Simulation summary

Task: estimate the HSE06 result for NaCaLuH6 (space group P-6, #174) (at 10 GPa).
Answer: calculated VBM–CBM gap 4.27 eV

Q: What does HSE06 give for ordered Hf0.75Ti0.25O2 (space group C2/m, #12) (-2.4% biaxial strain in the (001) plane)?
A: The calculated VBM–CBM gap is 4.35 eV.

Q: What does rSCAN give for BeO (beryllium oxide) (space group P4_2/mnm, #136)?
A: The calculated VBM–CBM gap is 8.12 eV.
When BeO (bromellite, P63mc) is measured, the band gap is 10.2 eV.

Task: estimate the HSE06 result for LaNi2P2 (space group I4/mmm, #139) (+1% biaxial strain in the (001) plane).
Answer: calculated VBM–CBM gap 0.00 eV
When unstrained LaNi2P2 (I4/mmm) is measured, the band gap is 0 eV (a metal, no gap).

Q: What does HSE06 give for CaPt3Al2 (space group P6/mmm)?
A: The calculated VBM–CBM gap is 0.00 eV.

Task: estimate the HSE06 result for cubic lithium zinc antimonide.
Answer: calculated VBM–CBM gap 1.40 eV

Q: What does BEEF-vdW give for RbNaMg2P2 (space group P4mm, #99) (on the lattice of KNaMg2P2)?
A: The calculated VBM–CBM gap is 1.40 eV.

Task: estimate the vdW-DF3-opt1 result for LaIrGe (space group P4/nmm, #129).
Answer: calculated VBM–CBM gap 0.00 eV
Measurements on LaIrGe (tI12 (LaPtSi), I41md) find a band gap of 0 eV (a metal, no gap).

Q: What does r2SCAN+SOC give for BaZrPt (space group P4/nmm, #129)?
A: The calculated VBM–CBM gap is 0.00 eV.

Q: What does LDA give for TiAgZn2 (space group Fm-3m) (on the lattice of ZrAgZn2)?
A: The calculated VBM–CBM gap is 0.00 eV.

Task: estimate the HSE03 result for GeSi5 (space group Imm2, #44).
Answer: calculated VBM–CBM gap 0.95 eV

Task: estimate the HSE06 result for MgY2Zn (space group P4/mmm).
Answer: calculated VBM–CBM gap 0.00 eV